Calculated properties

Crystal & Space group & System & experiment & Theory & Remark & Calculated E$_g$ [eV] \\
\hline
barium sulphide & P6$_3$/mmc & starting from the wurtzite structure & BaS (Fm-3m): band gap 3.78 eV & GW (G0W0@LDA) & - & 3.99 \\
GeBi$_2$S$_2$Te$_2$ & - & two-dimensional (2D) nanosheet & - & r²SCAN & - & 1.05 \\
PdCoOSe & R3m & - & - & WC & - & 0.00 \\
HfN & P63/mmc & - & HfN (Fm-3m): band gap 0 eV (a metal, no gap) & WC & - & 0.00 \\
WMoN$_2$ & P3m1 & +1.8% [11$\bar{2}$0]/[1$\bar{1}$00] shear strain & - & PBE & - & 0.00 \\
Cs$_4$Pb$_3$GeBr$_{12}$ & Im$\bar{3}$m & - & - & LDA & - & 1.23 \\
LaB6 & Pm-3m & at 6 GPa & - & PBEsol & - & 0.00 \\
CuYS$_2$ & I$\bar{4}$2d & cell parameters taken from CuInS$_2$ & - & PBEsol & - & 1.24 \\
Cs$_2$Ag$_2$Br$_3$Cl$_3$ & Fmm2 & - & - & PBEsol & doubtful & 0.00 \\
ε-Bi2O3 & Pccn & - & Bi2O3 (phase not stated): band gap 2.8 eV (n-type) & r2SCAN+rVV10 & - & 2.53 \\
SnGeO$_2$ & - & two-dimensional (2D) nanosheet, uniaxial ε = -1.2% along the shortest lattice translation & - & HSEsol & - & 3.85 \\
2H-gallium(III) phosphide & - & - & GaP (wurtzite, P63mc): band gap 2.13 eV (nanostructure, 4 K) & GW (G0W0@PBE) & - & 2.12 \\
Ca3GeS & Imma & - & - & HSE06@PBE & - & 1.04 \\
YAlN$_2$ & I4$_1$/amd & - & - & PBE & - & 1.18 \\
Si$_3$N$_2$O$_3$ & Cmc2$_1$ & - & - & HSE06@PBE & - & 4.70 \\
Al2SeS & - & sheet & - & LDA & - & 1.99 \\
TlAlH$_4$ & I4/mcm & - & - & HSE06 & - & 0.64 \\
Ca4P2O & I4/mmm & - & - & LDA & - & 1.01 \\
Sc$_2$TiGeO$_7$ & Cmc2$_1$ & - & - & HSEsol & - & 4.72 \\
CuZnSn$_2$O$_6$ & R3 & 4 GPa & - & HSE06 & - & 0.00 \\
Ga2Cu & P4/mmm & on the lattice of Al2Cu & - & PBE & - & 0.00 \\
GeSiN2O & Cc & +1% biaxial strain in the (100) plane & - & PBE0@PBE & - & 5.83 \\
MgSn$_5$O$_6$ & P4mm & under biaxial strain of +3% in the (001) plane, other dimensions fixed & - & LDA & - & 1.07 \\
InGa2P3 & P3m1 & +1.5% biaxial strain in the (0001) plane & - & HSE06@PBE & - & 1.69 \\
stannic oxide & Imma & - & SnO2 (tetragonal, P42/mnm): band gap 3.54 eV (300 K) & HSE06@PBE & - & 3.48 \\
NiSc & Pm$\bar{3}$m & - & - & PBEsol & - & 0.00 \\
Sn$_5$C$_4$Ge & R3m & 10 GPa & - & AM05 & - & 0.00 \\
In$_3$GaSbAs$_3$ & Pm & - & - & SCAN & - & 0.00 \\
zinc indate & Fd$\bar{3}$m & cell parameters taken from ZnGa$_2$O$_4$ & - & PBEsol & - & 1.97 \\
CoNi3B2 & Fmm2 & +1.5% biaxial strain in the (001) plane & - & r²SCAN & - & 0.00 \\
NaPF$_4$ & Cmcm & - & - & HSE06@PBE & - & 5.22 \\
InGaNSb & P3m1 & -1% biaxial strain in the (0001) plane & - & PBEsol & - & 0.00 \\